Computed values

Calculations on ordered In0.25Ga0.75Se [P3m1] (uniaxially strained by -0.75% along [11-20]) with PBE+D3(BJ) yield a strain energy per atom of 0.370 meV per atom and a uniaxial tensile stress (negative in compression) of -0.577 GPa. Calculations on Mg2MnMoO6 [P21/c] with r²SCAN yield a magnetization M of 0.50 μB/atom. Calculations on CdSnO2 [P21/m] with r²SCAN yield an average electron effective mass of 0.41 m0. With LDA, we obtain for Li2AgPd [Fm-3m] (remark: without LO-TO splitting) a highest-frequency Γ mode without LO–TO splitting of 439 1/cm. Calculations on Fe [Fm-3m] (spins ferromagnetic) with PBEsol yield a density of states within about 0.4 eV of the Fermi energy of 1.654 states/eV per atom and a spin polarization near the Fermi level of -2.12 %. With PBEsol, we obtain for stishovite (SiO2) a theoretical minimum direct energy gap of 5.354 eV. When it is measured, the optical gap is 8.75 eV (single crystal, 290 K, optical absorption threshold). Calculations on zinc-blende GaP [F-43m] (biaxially strained by -1% in the (110) plane) with PET-OMAD-S (machine-learned potential) (remark: without LO-TO splitting) yield a highest-frequency Γ mode without LO–TO splitting of 356 1/cm. In the lab, unstrained GaP (F-43m) shows a highest zone-centre phonon of 364.2 cm⁻¹ (far-infrared ellipsometry). With HSE06@PBE, we obtain for CdBiS2Cl [Pnma] a theoretical minimum direct energy gap of 2.893 eV.